DFT (r2SCAN) run on FeMnK₂F₇ [#74] finished: maximum local spin moment = 4.570 μB
rev-vdW-DF2 run on Pb₄SSe₂Te [#12], +0.75% (001) biaxial strain (remark: doubtful) finished: m_e* = 0.12 m0
DFT (LDA) run on Pb₂MgI₆ [#12] finished: calculated smallest valence-to-conduction band gap at the same k-point = 2.585 eV
hybrid DFT (HSE06) run on MoTiTa₂Si₄ [#25], -1% [010] uniaxial strain finished: volume per atom = 15.2 Å^3/atom
DFT (PBEsol) run on GaMoTi₄ [#124] finished: elastic stiffness constant C33 = 206.2 GPa, elastic stiffness constant C44 = 48.63 GPa, Poisson's ratio (Hill) = 0.377, polycrystalline longitudinal sound velocity = 5.466 km/s, speed of sound (shear waves, polycrystal) = 2.426 km/s, Debye characteristic temperature from elastic data = 320.0 K
MACE-MPA-0 (machine-learned potential) run on B2 ScCu [#221] (remark: without LO-TO splitting) finished: ω_max(Γ) = 149 cm⁻¹
HSE06+D3 run on Al₂Mg₂Se₅ [#164], P = 2 GPa finished: relative change in volume ΔV/V_0 = -4.747 %
HSE12s run on PtCo₂PdGe₂ [#38], P = 1.5 GPa finished: magnetic moment per atom = 0.00 μ_B/atom
DFT (PBEsol) run on Ag₃Au₂Ni₄ [#12] finished: E_form = 0.17 eV/atom
r²SCAN+rVV10 run on W2Ru5Cu [Amm2] finished: DOS within ~0.2 eV of E_F = 0.745 states/eV per atom
rVV10 run on C₁₈H₁₀F₆ [#2], P = 2 GPa finished: volume per atom = 9.0 Å^3/atom [lab value: C18H10F6 (P-1) at ambient pressure: volume = 10.45 Å³/atom (183 K, diffraction)]
DFT (r2SCAN) run on Zn₂Hg₂S₃Te [#160], same cell size and shape as Cd₂Zn₂S₃Te finished: average nearest-neighbor distance = 2.438 angstrom, avg. NN distance at the Hg site (4 neighbors) = 2.652 angstrom